Calculated properties

When Se (trigonal, P3121) is measured, the highest zone-centre phonon is 237 cm⁻¹ (A1 Raman). rVV10 predicts that Se (C2/m) (remark: without LO-TO splitting) has a top zone-centre optical mode of 353 cm⁻¹.
HSE06 gives IrNi2Ag (R-3m) a cell volume per atom of 13.2 Å^3/atom.
MACE-MPA-0 (machine-learned potential) gives La4Au2Zn5Ag (Fmm2) a cell volume per atom of 23.8 Å^3/atom.
WC gives PtSrGe3 (#107) a heat of formation of -0.67 eV per atom.
BLYP predicts that GaZn3Ti2 (#25) has a density of states within about 0.2 eV of the Fermi energy of 0.684 states/eV per atom.
r²SCAN gives Al5N2P3 (#160) a density of 2.632 g cm⁻³, an average nearest-neighbour interatomic distance of 2.088 Å, a lattice constant a of 3.552 Å, a c-axis lattice parameter of 44.31 Å and a mean bond length between the P site and its 4 nearest neighbours of 2.288 Å.
GGA-PBEsol gives LaCuGa2Al (I-4m2) a resistivity ρ at 300 K of 19.3 μΩ cm.
r²SCAN gives BaCsCO3F (#187) a lowest zone-center optical phonon frequency (negative if imaginary) of 69.36 cm⁻¹.
HSE06 predicts that PbZr3O8 (#21) has a computed band gap of 4.44 eV.
vdW-DF-cx predicts that NbHf2Te6 (#162) has a heat of formation of -0.69 eV per atom.
rVV10 gives ordered Hf0.5Zr0.5S1.5Se0.5 (#6) (uniaxial [001] strain of -2%) a lowest zone-center optical phonon frequency (negative if imaginary) of 61.41 cm⁻¹.
GGA-PBEsol gives monoclinic hafnium molybdate (#15) (uniaxial [100] strain of +3%) a strain energy of 3.196 meV atom⁻¹ and a uniaxial tensile stress (negative in compression) of 2.702 GPa.
optB88-vdW predicts that ScInSe2O6F2 (Pm) has a computed band gap of 3.51 eV.
PET-MAD-S 1.6 (machine-learned potential) predicts that InLi2 (#139) has a heat of formation of -0.33 eV per atom.
As measured, SnTi2 (P63/mmc) has a volume of 17.81 Å³/atom (diffraction). GGA-PBEsol gives SnTi2 (#65) a cell volume per atom of 17.8 Å^3/atom.
r²SCAN gives CaLiAs (#194) a heat of formation of -1.22 eV per atom.
In experiments on MgMoO4 (C2/m), the volume is 13.23 Å³/atom (293 K, diffraction). PET-OMAD-S (machine-learned potential) gives magnesium molybdate (MgMoO4) (#63) a cell volume per atom of 13.1 Å^3/atom.
r²SCAN gives Ca2ZnNAs (P21/m) a heat of formation of -1.05 eV per atom.
TM gives Co2GeS4 (#121) a max. atomic spin moment ms of 2.114 Bohr magnetons.
PBEsol+D3(BJ) gives ordered AlP0.5As0.5 (#115) a cell volume per atom of 21.1 Å^3/atom.
GGA-PBEsol gives Th2NAsO (#156) a lowest zone-center optical phonon frequency (negative if imaginary) of 93.13 cm⁻¹.
rSCAN predicts that Al2YCNO (#166) has a computed band gap of 0.54 eV.
r²SCAN+D3(BJ) gives ZrSn2Se6 (#148) (-3.6% (0001) biaxial strain) a lattice constant a of 6.394 Å, a c-axis lattice parameter of 19.23 Å, a density of 5.871 g cm⁻³, an average nearest-neighbour interatomic distance of 2.681 Å, a shortest Se nearest-neighbour distance of 2.680 Å and a first-shell Se bond distance (max.) of 2.689 Å.
GGA-PBEsol predicts that TiTa3Nb2C6 (P3m1) has a compression modulus of 322 GPa.
r²SCAN gives CdHgZnSe3 (Cc) a cell volume per atom of 26.8 Å^3/atom.
HSE06 predicts that SrN3Cl (#11) has a heat of formation of -0.86 eV per atom.
HSE06 predicts that Ni2Pt7 (#162) (7.5 GPa) has a net spin moment of 0.49 μB/atom.
PET-MAD-S 1.6 (machine-learned potential) predicts that KRbFrH3 (#12) has a cell volume per atom of 28.1 Å^3/atom.
HSE06 predicts that pyrite-type zinc dioxide (+3% (001) biaxial strain) has a computed lowest direct bandgap of 4.433 eV, a strain energy of 12.12 meV atom⁻¹ and an average of the two in-plane principal stresses (tension taken as positive) of 6.157 GPa.
GGA-PBEsol predicts that W2NiCoSb4 (#164) has a compression modulus of 153 GPa.
HSE06+D3(BJ) gives SnZrHfS6 (#146) (0.5 GPa) a computed lowest direct bandgap of 1.850 eV.
GGA-PBEsol gives GaInY (#156) (in the unit cell of LaInGa) a density of states within about 0.2 eV of the Fermi energy of 0.431 states/eV per atom and a Fermi velocity averaged over the Fermi surface of 5.711 10⁵ m/s.